According to TM, ordered Ge0.5Si0.5O2 [I-4, no. 82] has a calculated widest gap in the density of states around E_F of 4.968 eV and a calculated E_LUMO − E_HOMO of 4.968 eV.
According to HISS, a neutral Se monovacancy in Cs2Mn3Se4 [Ibam, no. 72] (36-site supercell) (remark: not the ground state) has a calculated widest gap in the density of states around E_F of 1.948 eV, a calculated E_LUMO − E_HOMO of 1.948 eV, a net spin magnetic moment per cell of 60 μ_B and a maximum spin magnetic moment on a single atom of 4.667 μ_B.
According to r²SCAN, Na incorporated on the Nb sublattice in double perovskite AlNbO6Sr2 (1-in-4 replacement) has a calculated widest gap in the density of states around E_F of 3.079 eV and a calculated E_LUMO − E_HOMO of 0.000 eV.
According to HSE06, Ge substituting for Al in AgAuAl2O4 [P-6m2] (1 in 8) has a calculated widest gap in the density of states around E_F of 0.530 eV and a calculated E_LUMO − E_HOMO of 0.000 eV.
According to HSE06, a neutral In monovacancy in Al2GaInP4 [P2221, no. 17] (32-site supercell) has a calculated widest gap in the density of states around E_F of 1.465 eV and a calculated E_LUMO − E_HOMO of 0.000 eV.
At the r²SCAN+D4 level, a neutral Sb-on-As antisite in Al2AsIn2Sb3 [P1, no. 1] (32-site supercell) shows a calculated widest gap in the density of states around E_F of 0.733 eV and a calculated E_LUMO − E_HOMO of 0.733 eV.
In experiments on undoped CSi (4H, P63mc), the band gap is 3.1 eV (298 K). According to DD-r²SCANH, Sn incorporated on the C sublattice (site 2 of 2) in 4H-CSi [P63mc, no. 186] (1-in-36 replacement) has a calculated widest gap in the density of states around E_F of 2.047 eV and a calculated E_LUMO − E_HOMO of 2.047 eV.
At the LDA level, a neutral Zr monovacancy (4-fold site) in O8PbZr3 [I-42m, no. 121] (24-site supercell) (remark: doubtful) shows a calculated widest gap in the density of states around E_F of 1.538 eV.
According to HSE06, Ca incorporated on the Ba sublattice (8-fold site) in monoclinic Ba2O4Ti (1-in-8 replacement) has a calculated widest gap in the density of states around E_F of 5.576 eV and a calculated E_LUMO − E_HOMO of 5.576 eV.
According to HSE06, a neutral Al monovacancy (next to 3 As and 1 P) in ordered AlP0.5As0.5 [Pca21, no. 29] (32-site supercell) has a calculated widest gap in the density of states around E_F of 0.625 eV and a calculated E_LUMO − E_HOMO of 0.000 eV.
At the HISS level, Ge2NiPtTi2 [P-4m2, no. 115] shows a calculated widest gap in the density of states around E_F of 0.584 eV and a calculated E_LUMO − E_HOMO of 0.584 eV.
Experimentally, undoped CdO3Sn (ilmenite, R-3) has a band gap of 3.07 eV. According to DSH, Sr incorporated on the Cd sublattice in ilmenite CdO3Sn [R-3, no. 148] (1-in-8 replacement) has a calculated widest gap in the density of states around E_F of 3.976 eV and a calculated E_LUMO − E_HOMO of 3.976 eV.
When undoped MgP2Si (chalcopyrite, I-42d) is measured, the band gap is 2.03 eV. According to HSE06, Mo incorporated on the Mg sublattice in chalcopyrite MgP2Si (1-in-16 replacement) has a calculated widest gap in the density of states around E_F of 1.047 eV and a calculated E_LUMO − E_HOMO of 1.047 eV.
At the DD-RSH-CAM level, neutral Cu in an interstitial position in BaIO6Tl [P312, no. 149] (27-site supercell) (remark: doubtful: a label or description may not fit the structure that was computed) shows a calculated widest gap in the density of states around E_F of 3.618 eV and a calculated E_LUMO − E_HOMO of 3.618 eV.
According to r²SCAN, the neutral Ca self-interstitial in Ca5HP3 [P63/mcm, no. 193] (36-site supercell) (remark: doubtful: the moment doesn't fit the electron count, so bands are partly filled on this k-mesh) has a calculated widest gap in the density of states around E_F of 0.556 eV and a calculated E_LUMO − E_HOMO of 0.000 eV.
At the HSE06 level, soluble anhydrite (CaO4S) [P6422, no. 181] shows a calculated widest gap in the density of states around E_F of 7.624 eV and a calculated E_LUMO − E_HOMO of 7.624 eV.
At the PBEsol+D3(BJ) level, P incorporated on the Se sublattice (site 1 of 2) in Ba2SSe3Si [P21/m, no. 11] (16.7% P-doped) shows a calculated widest gap in the density of states around E_F of 2.083 eV and a calculated E_LUMO − E_HOMO of 0.000 eV.
At the r²SCAN level, a neutral Zn vacancy (site 6 of 6) in MgZn6S6Se [R3m] (42-atom cell) (remark: doubtful: the moment doesn't fit the electron count, so bands are partly filled on this k-mesh) shows a calculated widest gap in the density of states around E_F of 2.151 eV and a calculated E_LUMO − E_HOMO of 0.000 eV.
At the AM05 level, KNaMg2Bi2 [P4mm] shows a calculated widest gap in the density of states around E_F of 0.204 eV and a calculated E_LUMO − E_HOMO of 0.204 eV.
According to GGA-PBEsol, a neutral O monovacancy (site 2 of 4) in HfMgO7Ti2 [C2, no. 5] (33-site supercell) has a calculated widest gap in the density of states around E_F of 3.030 eV and a calculated E_LUMO − E_HOMO of 0.716 eV.
According to HSE06, a neutral Ga vacancy (site 6 of 7) in Ga7PAs6 [Cm] (42-atom cell) (remark: doubtful: the cells may be in different spin or electronic states, so their differences needn't come from the stated change) has a calculated widest gap in the density of states around E_F of 1.139 eV.
In experiments on GaP (wurtzite, P63mc), the band gap is 2.13 eV (nanostructure, 4 K). At the HSE06 level, wurtzite GaP [P63mc, no. 186] shows a calculated widest gap in the density of states around E_F of 2.136 eV and a calculated E_LUMO − E_HOMO of 2.136 eV.
At the SCAN level, Ge2N8SiZr3 [Imm2, no. 44] shows a calculated widest gap in the density of states around E_F of 1.366 eV and a calculated E_LUMO − E_HOMO of 1.366 eV.
Measurements on HgS (hexagonal, P3121) find a band gap of 2.0 eV (300 K). According to M06-HF, HgS [P42/mnm, no. 136] (remark: doubtful) has a calculated widest gap in the density of states around E_F of 4.702 eV and a calculated E_LUMO − E_HOMO of 4.702 eV.